formula  symmetry  case  theory  cell volume per atom [Å3/atom]  expt.
ScBiO3  Cc  +3% biaxial strain in the (001) plane  PET-OMAD-S (machine-learned potential)  14  unstrained ScBiO3 (C2): volume 13.73 Å³/atom (diffraction)
Sn7C  Pmm2  ε_[001] = +0.75%, uniaxial  r2SCAN meta-GGA  30  -
LiMgPdSn  F-43m  -  DFT-LDA  16  volume 16.54 Å³/atom (diffraction)
InGa3PBi3  Pmm2  -  DFT (PBEsol)  30  -
GaPt2CaSr  Imm2  -  SevenNet-0 (machine-learned potential)  23  -
Mg2SSe  R-3m  -  PET-OMAD-S (machine-learned potential)  19  -
Ag2MgSiTe4  I-42m  biaxial ε∥ = -2%, (100) plane  SG4  30  -
InGaPAs  P3m1  +1.6% biaxial strain in the (10-10) plane  r2SCAN meta-GGA  25  -